Calculated properties

At the DFT (PBEsol) level, zinc-blende gallium bismide (space group F-43m, cubic) shows a Poisson's ratio (Hill average) of 0.286, a longitudinal speed of sound in a polycrystal of 3.088 km/s, a transverse speed of sound in a polycrystal of 1.691 km/s and an elastic Debye temperature of 177.3 K.
At the PBE+D3(BJ) level, CuTa2P3F3 (space group Cm) shows a formation energy of -1.03 eV per atom.
According to DFT (r2SCAN), LiNiGa2 (space group Fm-3m) (on the lattice of LiPtGa2) has a computed band gap of 0.00 eV.
According to DFT (PBE), a freestanding sheet of AgGaSSe has a mean distance to the nearest neighbour of 2.473 Å, a height between the outermost atoms of 4.761 Å, a lattice constant a of 3.827 Å and a mean distance from the Ag site to its 4 nearest neighbours of 2.518 Å.
According to HSE06@PBE, ordered Sn0.5Si0.5SSe (space group C2, monoclinic) (+3% biaxial strain in the (001) plane) has a computed band gap of 2.59 eV.
According to hybrid DFT (HSE06), KRbAl2Ge2O8 (space group P3) (+3% biaxial strain in the (0001) plane) has a computed smallest direct gap of 5.222 eV.
According to r2SCAN+rVV10, monoclinic nickel tungsten oxide (+3% uniaxial strain along [100]) (remark: not the ground state) has a net magnetic moment of 0.33 μB per atom.
According to SevenNet-0 (machine-learned potential), MoFeGa (space group I4mm, tetragonal) (+1.2% uniaxial strain along [001]) (remark: doubtful: it relaxed to a cell whose proportions differ from the given one's by over 8%) has a volume of 13.7 Å³ per atom.
At the DFT (LDA) level, vaesite (nickel disulphide) (+1% biaxial strain in the (001) plane) shows a volume of 13.8 Å³ per atom. In experiments on unstrained NiS2 (Pa-3), the volume is 15.32 Å³/atom (295 K, diffraction).
At the r2SCAN+rVV10 level, rock-salt zinc telluride (space group Fm-3m, cubic) shows a density of states within about 0.2 eV of the Fermi level of 0.421 states/eV per atom and a mean Fermi velocity of 6.461 10⁵ m/s.
At the DFT (r2SCAN) level, FePdSi4 (space group R-3m) (-0.75% biaxial strain in the (0001) plane) shows a strain normal to the (0001) plane of 0.546 %.
At the DFT (PBE) level, a freestanding sheet of MoSTe (-1.5% biaxial strain in its plane) shows an energy relative to the unstrained cell of 6.360 meV/atom and a mean in-plane stress, positive in tension of -2.071 N/m.
According to LDA (VWN), TaTe2 (tantalum(IV) telluride) (space group Pa-3, cubic) (remark: doubtful: it includes the strain energy of another functional's geometry) has an energy relative to the C2/m structure of 441.7 meV/atom.
At the PBE+U level, CaCuFeF6 (space group P-31c, trigonal) shows a largest spin moment on one atom of 4.320 μB.
At the PBEsol+D3 level, ordered AlSe0.75S0.25 (space group P3m1, trigonal) shows a hole mass (harmonic mean over directions) of 0.411 m_e, a shear modulus (Hill average) of 21.36 GPa, a Young's modulus (Hill average) of 53.66 GPa, an elastic constant C11 of 99.59 GPa and an elastic constant C12 of 28.48 GPa.
According to RPBE, CuNbO3 (space group R-3c, rhombohedral) has a computed band gap of 0.31 eV. When CuNbO3 (C2/m) is measured, the band gap is 2.0 eV.
At the DFT (PBEsol) level, ordered In0.2Ga0.8N (space group R3m, rhombohedral) (+1.5% biaxial strain in the (0001) plane) shows a volume of 12.6 Å³ per atom.
According to DFT (PBEsol), NbMoRu2 (space group P4/mmm, tetragonal) (+1.5% biaxial strain in the (100) plane, other dimensions held) (remark: without LO-TO splitting) has a highest zone-center phonon frequency of 193 cm⁻¹.
At the PET-OMat-S (machine-learned potential) level, Pt3Cu3Si2 (space group Pmmm) shows a lowest optical phonon at the zone centre (negative if imaginary) of -44.90 cm⁻¹.
According to DFT (r2SCAN), SnGe (space group P63/mmc) (at 4 GPa) has a volume of 22.6 Å³ per atom.
At the HSE06@PBE level, HfSnSi2O8 (space group I-4m2, tetragonal) shows a computed band gap of 4.77 eV.
According to DFT (PBEsol), CuAl2 (copper dialuminide) (space group I4/mmm, tetragonal) has a density of states within about 0.2 eV of the Fermi level of 0.383 states/eV per atom.
At the DFT (PBEsol) level, InGaNSb (space group R3m, rhombohedral) (remark: doubtful) shows a mean Fermi velocity of 4.093 10⁵ m/s.
According to revPBE+D3(BJ), ordered CdSe0.5Te0.5 (space group R-3m, rhombohedral) (+2.4% uniaxial strain along [0001], other dimensions held) has a computed band gap of 0.00 eV.
According to DFT (PBEsol), Ni3PtSeTe3 (space group P3m1, trigonal) has a computed band gap of 0.00 eV.
According to DFT (PBEsol), ordered Mg0.5Zn0.5SiO3 (space group R3, rhombohedral) has an elastic constant C13 of 83.31 GPa, an elastic constant C33 of 321.6 GPa, an elastic constant C44 of 64.60 GPa, a Poisson's ratio (Hill average) of 0.282, a longitudinal speed of sound in a polycrystal of 8.606 km/s and a transverse speed of sound in a polycrystal of 4.738 km/s.
At the GW (G0W0 from PBE) level, SiC7 (space group P-43m, cubic) (+0.8% biaxial strain in the (001) plane) shows a computed band gap of 3.58 eV.
According to HSE06@PBE, LiInPI (space group R3m, rhombohedral) has a computed band gap of 1.21 eV.
According to DFT (LDA), tetragonal YOCl (space group P4/nmm) has a static dielectric constant of 15.1.
According to DFT (r2SCAN), Y2TaNbO8 (space group P2) (at 8 GPa) (remark: doubtful: the k-points may have missed a band edge, or a crossing of bands) has a mean electron effective mass of 3.82 electron masses.
According to DFT (PBE), SnSi5C6 (space group P3m1, trigonal) (+3% uniaxial strain along [11-20], other dimensions held) has a mean electron effective mass of 0.38 electron masses.
According to r2SCAN0, ordered HgS0.25Se0.25Te0.5 (space group P-42m, tetragonal) (on the lattice of Cd4SSeTe2) (remark: doubtful: the run may have ended in a false, metastable or unconverged electronic or spin state) has a computed smallest direct gap of 0.490 eV.